Computed values

Compound & Space group & Case & Method & Volume [Å³ per atom] & experimental value \\
\hline
ZnGaAlSe3Te & P1 & - & LDA & 24 & - \\
orthorhombic Al3 Ba1 Mg1 & F222 & - & PET-OMat-S (machine-learned potential) & 25 & - \\
TiSe2 & P63mc & - & r²SCAN+rVV10 & 22 & TiSe2 (P-3m1): volume = 21.80 Å³/atom (diffraction) \\
rhombohedral As1 Se3 Tl3 & R3m & - & r2SCAN & 30 & volume = 28.50 Å³/atom (diffraction) \\
tetragonal As4 Ge1 Mg2 Si1 & I-4 & - & PBEsol & 24 & - \\
cubic Cr2 Ir1 & Fd-3m & - & PET-OMat-S (machine-learned potential) & 12 & - \\
B2AsSb & R3m & -3% uniaxial strain along [1-100] & r2SCAN & 16 & - \\
monoclinic Ge1 Si3 & C2/m & - & GFN1-xTB (tight binding) & 23 & - \\